According to revTPSS, VZrS₂Se₂ (space group P3̄m1) has a net magnetization of 0.17 Bohr magnetons per atom.
According to r2SCAN meta-GGA, Ti₅Mo₄Al (space group P4/mmm) has a volume per atom of 15.9 Å³/atom.
According to DD-RSH-CAM, C₃H₆MoN₂O₆ (space group P2₁/m) has a computed bandgap of 5.99 eV.
At the PBEsol+DMFT level, VTi₂ (space group Fd3̄m) shows a largest lasting magnetic moment of any d shell in the paramagnetic regime of 1.673 μ_B, a max. instantaneous d moment of 2.521 μ_B and a quasiparticle mass enhancement 1/Z of 1.914.
According to r2SCAN+D3(BJ), stibnite Sb₂S₃ has a volume per atom of 24.5 Å³/atom. In experiments on it, the volume is 24.30 Å³/atom (diffraction).
According to r2SCAN meta-GGA, BaNa₂SiS₃Se (space group P1) has a computed lowest direct band-gap energy E_dir of 3.177 eV.
According to MS-PBEl, NbCu₂ (space group Immm) has a DOS within ~0.2 eV of E_F of 0.449 states/eV per atom and an average Fermi velocity of 4.262 10⁵ m/s.
At the r2SCAN meta-GGA level, Cu₈Ga (space group I4/mmm) (+2% uniaxial strain along [001]) shows a volume per atom of 11.8 Å³/atom.
At the HSE06 hybrid DFT level, Zn₂SnGeN₄ (space group Pmn2₁) (+2.25% biaxial strain in the (010) plane, other dimensions held) shows a computed lowest direct band-gap energy E_dir of 1.760 eV, a total energy per atom referenced to zero strain of 14.89 meV per atom and a ⟨σ_∥⟩ (tension positive) of 8.393 GPa.
At the mBEEF level, Zn₇STe₆ (space group I4̄m2) shows an effective mass of electrons of 0.13 mₑ.
At the DFT-LDA level, Ge₈SiC₇ (space group P3m1) (+1.6% biaxial strain in the (0001) plane, other dimensions held) shows a computed bandgap of 0.00 eV.
At the r2SCAN meta-GGA level, AuAg2S2 (space group C2/m) shows a formation energy of -0.08 eV per atom.
At the DFT (PBEsol) level, Eu (space group P6₃/mmc) (remark: doubtful) shows a DOS within ~0.2 eV of E_F of 1.874 states/eV per atom.
According to r2SCAN meta-GGA, CoCu2Al2 (space group Imm2) has a density ρ of 6.469 g/cm³, a mean nearest-neighbour (NN) spacing of 2.454 angstrom, a length of lattice vector a of 2.776 angstrom, a b-axis lattice constant of 3.384 angstrom, a lattice constant c of 13.11 angstrom and an average distance from the Cu site to its first coordination shell of 2.660 angstrom.
According to PBEsol+SOC, Gd₂PdAl₄Si₂ (space group I4/mmm) has a net magnetization of 1.54 Bohr magnetons per atom.
According to r2SCAN meta-GGA, Mo₃Pt₅ (space group Pmm2) (+2.4% uniaxial strain along [100]) has a length of lattice vector a of 4.043 angstrom, a b-axis lattice constant of 5.457 angstrom, a lattice constant c of 5.591 angstrom, a density ρ of 17.01 g/cm³, a mean nearest-neighbour (NN) spacing of 2.653 angstrom and a d_min(Pt–first shell) of 2.677 angstrom.